Computed values

## Pt3S4Se2 (space group P-3m1), -1.5% biaxial strain in the (0001) plane
DFT (LDA) results
remark: doubtful: it includes the strain energy of another functional's geometry
total energy per atom referenced to zero strain: -9.462 meV per atom

## AlGaPSb (space group Pm)
PET-OMat-S (machine-learned potential) results
lowest ω_opt(Γ) (< 0 if imaginary): 51.54 cm⁻¹

## Pb2SrBaO6 (space group P4mm)
hybrid DFT (HSE06) results
calculated VBM–CBM gap: 0.00 eV

## LuTaO4 (space group Pc)
MACE-MPA-0 (machine-learned potential) results
compression modulus: 149 GPa

## klockmannite CuSe, under biaxial strain of +1.6% in the (0001) plane
PET-OMat-S (machine-learned potential) results
volume: 20.9 Å^3/atom
expt.: unstrained CuSe (P63/mmc): volume 19.31 Å³/atom (diffraction)

## Na4Zn2CS2 (space group P4/mmm)
DFT-PBE results
remark: without LO-TO splitting
highest-frequency Γ mode without LO–TO splitting: 339 cm⁻¹

## CuAu-type In0.5Ga0.5P
DFT (LDA) results
remark: without LO-TO splitting
highest-frequency Γ mode without LO–TO splitting: 347 cm⁻¹
expt.: In0.5Ga0.5P (alloy, F-43m): highest zone-centre phonon 372 cm⁻¹ (infrared transmission)

## AlB3N4 (space group P-43m), uniaxial strain ε = +3% along [111]
DFT-PBE results
a-axis length: 3.868 angstrom
density: 3.315 g/cm³
⟨dNN⟩: 1.643 angstrom
shortest center-to-vertex distance in the Al coordination polyhedron: 1.792 angstrom
largest Al–ligand distance in the first coordination shell: 1.813 angstrom
mean transverse normal strain: -0.408 %

## GeSb2Se2Te2 (space group R3m), under biaxial strain of +1.6% in the (0001) plane
rev-vdW-DF2 results
strain component in the direction normal to (0001): -1.768 %

## Al2SbPO8 (space group P222)
PBE+D3(BJ) results
electron band mass: 0.71 m_e

## TiNbN2 (space group R-3m)
DFT-PBE results
density: 6.875 g/cm³
⟨dNN⟩: 2.148 angstrom
a-axis length: 3.053 angstrom
c-axis lattice parameter: 15.15 angstrom
average Ti-site bond length (6 nearest neighbors): 2.127 angstrom

## ordered Hf0.5Zr0.5Cl4 (space group P2)
r²SCAN+D3(BJ) results
remark: doubtful
electron band mass: 6.07 m_e